Computed values

| Compound | Space group | Case | Theory | Remark | Result | experiment |
|---|---|---|---|---|---|---|
| rock-salt sodium bromide(110) | Fm-3m | film 12.5 angstroms in thickness | DFT-PBEsol | - | surface energy 0.29 J/m2 | NaBr (Fm-3m): surface energy 0.178 J/m² ((001) face, extrapolated to 0 K, cleavage or contact angle) |
| NaLiNb2Br12 | Pc | Te substituting for Br (site 4 of 12), 1 in 24 | PBE+D3(BJ) | doubtful | net spin moment of the cell 0.111 μB; largest spin moment on one atom 0.044 μB | - |
| CdZn4O5 | Cm | neutral Zn vacancy (site 3 of 4), pure-element reservoirs, 30-atom supercell | DFT-PBE | - | formation energy 5.43 eV | - |
| HfSeTe | - | I-for-Te substitution in a sheet, I doping level: 25% | DFT-PBE | - | calculated gap between filled and empty levels 0.000 eV | - |
| NbMo2(100) | Fmmm | film 7.9 angstroms in thickness | DFT-PBEsol | - | mean distance to the nearest neighbour 2.555 Å; distance between the film's outermost nuclei 6.249 Å; shortest distance between two atoms 2.424 Å | - |
| tantalum(110) | Im-3m | film 7.0 angstroms in thickness | RPBE | - | density of states within about 0.2 eV of the Fermi level 1.296 states/eV per atom | - |
| YSc5N6 | C2/m | - | PET-OMAD-S (machine-learned potential) | - | volume 11.7 Å³/atom | - |
| SnGeSi2O8 | P-1 | - | MACE-MPA-0 (machine-learned potential) | - | shear modulus (Hill average) 145.6 GPa; Young's modulus (Hill average) 361.5 GPa; highest zone-centre vibration of the computed cell 832.2 cm⁻¹; energy of mixing from GeSiO4 and SnSiO4 in the P21/c structure 21.91 meV/atom | - |
| sphalerite-type cadmium telluride(110) | - | film 6.8 angstroms in thickness | DFT-HSE06 | - | calculated smallest direct gap 2.364 eV | bulk CdTe (F-43m): band gap 1.5 eV (bulk) |
| Mg2CdZnO4(010) | Cm | film 8.4 angstroms in thickness | DFT-HSE06 | - | electron affinity 3.61 eV | - |
| wurtzite GaP | P63mc | (11-20) surface, 5.7 Å film | HSE06@PBE | - | electron affinity 4.35 eV | GaP (F-43m): electron affinity 3.75 eV |
| KNaH2 | P4/mmm | - | PET-OMAD-S (machine-learned potential) | - | shear modulus (Hill average) 13.10 GPa; Young's modulus (Hill average) 31.02 GPa; energy of mixing from NaH and KH in the Fm-3m structure 46.92 meV/atom; Poisson's ratio (Hill average) 0.184; longitudinal speed of sound in a polycrystal 4.818 km/s; transverse speed of sound in a polycrystal 2.999 km/s | - |
| Al2PAs | R3m | (11-20) surface, 5.9 Å film | DFT-PBEsol | - | ionization energy 5.46 eV | - |
| ZnO | F-43m | neutral O vacancy, 32-atom cell, O-rich | DFT-PBEsol | - | formation energy 3.79 eV | - |
| SrNbRu2Si2 | P4mm | Zr-for-Nb substitution, substitution level 1/4 | DFT-PBE | - | density of states within about 0.4 eV of the Fermi level 0.762 states/eV per atom | - |
| HfTi3O8 | Immm | neutral Ti vacancy (site 2 of 2), 36 atoms per supercell | PBE+U | doubtful: the moment doesn't fit the electron count, so bands are partly filled on this k-mesh | net spin moment of the cell 3.759 μB; largest spin moment on one atom 0.807 μB | - |
| TiNbSi4 | Amm2 | Ge substituting for Si (site 4 of 4), 25% Ge | revPBE | - | density of states within about 0.4 eV of the Fermi level 0.421 states/eV per atom | - |
| cubic BAs | F-43m | P substituting for As, 1 in 27 | HSE06@PBE | - | calculated widest gap near the Fermi level 1.830 eV; calculated gap between filled and empty levels 1.830 eV | undoped BAs (zincblende, F-43m): band gap 1.83 eV (single crystal, UV-Vis transmission) |
| Hf3Ta5C5 | Cm | - | DFT-PBEsol | - | density 14.20 g/cm³; mean distance to the nearest neighbour 2.183 Å; lattice constant a 10.88 Å; lattice constant b 6.275 Å; lattice constant c 6.234 Å; β of the conventional cell 124.5 ° | - |
| Sn2SiGeSe8 | - | 2D form | DFT-PBE | - | lattice constant a 7.449 Å; lattice constant b 12.92 Å; mean distance to the nearest neighbour 2.568 Å; height between the outermost atoms 3.138 Å; mean distance from Se to its 3 nearest neighbours 2.645 Å | - |
| SrZrBi2 | R-3m | - | DFT-PBEsol | - | volume 30.9 Å³/atom | - |
| PdAgCuIn | P3m1 | - | PET-OMat-S (machine-learned potential) | - | bulk modulus 91 GPa | - |
| NbW2Mo2C5 | P3m1 | neutral W-on-Nb antisite defect, 40 atoms per supercell | DFT-r2SCAN | - | density of states within about 0.4 eV of the Fermi level 0.284 states/eV per atom | - |
| niobium monocarbide | F-43m | - | revPBE | doubtful: it includes the strain energy of another functional's geometry | formation energy -0.08 eV/atom | NbC (fcc, Fm-3m): formation enthalpy -140.6 kJ/mol (298 K) |
| Cu2As | P4/nmm | - | DFT-PBEsol | - | formation energy 0.00 eV/atom | - |
| In3PAsSb | P3m1 | (11-20) surface, 6.5 Å film | PBE+D3(BJ) | - | electron affinity 4.42 eV | - |
| Ba2GeSe2S2 | P2_1/m | - | MACE-MPA-0 (machine-learned potential) | - | volume 30.6 Å³/atom | - |
| magnesium indium sulfide | Fd-3m | - | DFT-HSE06 | - | calculated band gap 2.72 eV | - |
| Ta3AlC2 | P63/mmc | Ga substituting for Al, 1 in 8 | MACE-MPA-0 (machine-learned potential) | - | substitution energy 0.24 eV | - |
| In2GaAs3 | Cm | neutral In vacancy, 30 atoms per supercell | DFT-r2SCAN | doubtful: the moment doesn't fit the electron count, so bands are partly filled on this k-mesh | net spin moment of the cell 1.25 μB; largest spin moment on one atom 0.261 μB | - |
| r-boron nitride | - | 2D form, thickness of 2 layers | DFT (LDA) | - | mean electron effective mass 0.50 m_e | - |
| CdSnTe3(11-20) | R3m | film 8.8 angstroms in thickness | DFT-PBEsol | doubtful: it includes the strain energy of another functional's geometry | surface energy 0.34 J/m2 | - |